| Compound | Symmetry | Case | Functional | Remark | Result | experimental value |
|---|---|---|---|---|---|---|
| Ga5P2As2Sb | R3m | - | optB88-vdW | doubtful: it includes the strain energy of another functional's geometry | formation energy per atom -0.28 eV per atom | - |
| GeSb4Se7 | P-3m1 | - | DFT-LDA | - | V/N 24.5 Å^3/atom | - |
| TaNi2Si3 | P-4m2 | - | SevenNet-l3i5 (machine-learned potential) | - | lowest optical phonon frequency at Γ (imaginary shown as negative) 128.0 1/cm | - |
| Cs2SnS2O8 | R-3m | - | MACE-MPA-0 (machine-learned potential) | - | lowest optical phonon frequency at Γ (imaginary shown as negative) -34.05 1/cm | - |
| Ti2Nb4Ni5Ru | I4mm | - | BEEF-vdW | doubtful: the cell and its end members may not have kept one structure | mixing energy relative to TiNb2Ru3 and TiNb2Ni3 in the P4/mmm structure -2.836 meV atom⁻¹ | - |
| LaCo2SiGe | I4mm | - | r2SCAN meta-GGA | - | average DOS within approximately ±0.4 eV of the Fermi level 0.709 states/eV per atom; Γ-point frequency of the computational cell's topmost phonon branch 379.9 1/cm; mixing energy relative to LaCo2Ge2 and LaCo2Si2 in the I4/mmm structure -2.225 meV atom⁻¹ | - |
| BaSrAg4Ge2Si2 | Amm2 | ε_biax = +3% in the (001) plane | r2SCAN meta-GGA | without LO-TO splitting | maximum zone-center phonon frequency (no LO-TO splitting) 312 1/cm | - |
| Ge5SnN8 | R-3m | - | r2SCAN meta-GGA | - | average electron effective mass 0.19 m₀ | - |
| Hf4S2Se5Te | P3m1 | - | HSE06+D3(BJ) | doubtful: it includes the strain energy of another functional's geometry | formation energy per atom -1.53 eV per atom | - |
| Sn3N4 | Pnma | - | r2SCAN+SOC | doubtful | directionally averaged hole effective mass (harmonic mean) 1.084 m₀ | - |
| K2AuBr2Cl2 | Cmmm | ε_biax = -1.5% in the (001) plane | r2SCAN+D4+SOC | - | theoretical electronic band gap 0.00 eV | - |
| AlAsO4 | F-43m | - | PET-MAD-S 1.6 (machine-learned potential) | - | polycrystalline longitudinal sound velocity 8.315 km s⁻¹; polycrystalline shear wave velocity 3.839 km s⁻¹; Debye temperature Θ_D from the average sound velocity 475.8 K | - |
| Ta2W3Ru4 | P-3m1 | on the lattice of Ta2W3Mo4 | HISS | - | theoretical electronic band gap 0.00 eV | - |
| PtSiGe | Pmn21 | - | r2SCAN meta-GGA | without LO-TO splitting | maximum zone-center phonon frequency (no LO-TO splitting) 392 1/cm | - |
| CsNaLiTaS4 | I-4 | at 2 GPa | vdW-DF3-opt2 | - | V/N 25.3 Å^3/atom | - |
| MgCd2S3 | P3m1 | - | CAM-B3LYP | - | theoretical electronic band gap 5.17 eV | - |
| CaLaAgSe3 | P2_1/m | - | PET-OMat-S (machine-learned potential) | - | arithmetic mean of the Voigt and Reuss shear moduli 23.73 GPa; modulus of elasticity (Hill average) 60.75 GPa; Poisson's ratio ν_H in the Hill approximation 0.280; polycrystalline longitudinal sound velocity 3.770 km s⁻¹; polycrystalline shear wave velocity 2.084 km s⁻¹; Debye temperature Θ_D from the average sound velocity 231.8 K | - |
| Sc2InN3 | P-3m1 | -1.2% biaxial strain in the (0001) plane | PBE0 | - | theoretical electronic band gap 2.74 eV | - |
| HfNbC2 | R-3m | ε_biax = +2% in the (11-20) plane | HSE06 hybrid DFT | - | theoretical electronic band gap 0.00 eV | - |
| Sc2IrZn | Fm-3m | - | DFT (PBEsol) | - | formation energy per atom -0.71 eV per atom | - |
| Ta2WCu | Fm-3m | - | DFT (PBEsol) | - | K_0 225 GPa | - |
| Pt2Mo-type VNi2 | Immm | - | PET-OMat-S (machine-learned potential) | - | V/N 11.4 Å^3/atom | volume = 11.57 Å³/atom (diffraction) |
| Co4Ni3Pt3Cu2 | I4/mmm | - | DFT (PBEsol) | - | mixing energy relative to Co2Pt3Cu and Co2Ni3Cu in the P4/mmm structure -17.58 meV atom⁻¹; Poisson's ratio ν_H in the Hill approximation 0.311; polycrystalline longitudinal sound velocity 5.265 km s⁻¹; polycrystalline shear wave velocity 2.759 km s⁻¹; Debye temperature Θ_D from the average sound velocity 403.0 K | - |
| K2NiF4-type Ca2SiO4 | - | +2.4% strain along the [110] axis, no transverse cell relaxation | HSE06 hybrid DFT | - | theoretical electronic band gap 6.17 eV | - |
| Al3GaSi2O10 | Pnn2 | - | r2SCAN meta-GGA | - | V/N 10.9 Å^3/atom | - |
| Y4Ti4Pb3Ge | I4mm | - | DFT-LDA | - | average DOS within approximately ±0.4 eV of the Fermi level 1.148 states/eV per atom; largest atomic spin magnetic moment 0.000 μB | - |
| ZnMnSn | P4/nmm | on the lattice of MgMnSn | HSE06 hybrid DFT | - | lowest optical phonon frequency at Γ (imaginary shown as negative) 56.88 1/cm | - |
| Mg2CdZnO4 | R3m | +1% uniaxial strain along [0001] | MACE-MPA-0 (machine-learned potential) | - | strain energy per atom 0.774 meV atom⁻¹; σ_uniaxial (tensile > 0) 2.324 GPa | - |
| ZnCAs2 | R-3m | - | PET-MAD-S 1.6 (machine-learned potential) | - | K_0 46 GPa | - |
| Mg4LaAg | P4/mmm | - | SCAN | - | formation energy per atom -0.15 eV per atom | - |
| FrAu3S2 | P-3m1 | - | PET-MAD-S 1.6 (machine-learned potential) | - | V/N 30.9 Å^3/atom | - |
| HfO2 | Pmn2_1 | [100], [010] shear strain component = +2.25% | r2SCAN meta-GGA | - | lowest optical phonon frequency at Γ (imaginary shown as negative) 116.1 1/cm; mean high-frequency relative permittivity 4.689; zero-frequency electronic refractive index (directional average) 2.166 | unstrained HfO2 (phase not stated): electronic permittivity = 4 (refractive index squared), refractive index = 1.95 (infrared) |